Computed values

PtAsP in P2₁3, No. 198 | HSE06 hybrid DFT | computed Eg 1.2 eV
SrBi₂Se₄ in R3̄m, No. 166 | HSE06 hybrid DFT | computed Eg 1.1 eV
BiAl(BO₃)₂ in C2, No. 5 | HSE06 hybrid DFT | computed Eg 5.5 eV
BiMnO3 in Pnma | r2SCAN meta-GGA | computed Eg 0.0 eV [lab value: BiMnO3 (monoclinic distorted perovskite, C2/c): band gap 0.9 eV (powder, soft X-ray emission and absorption)]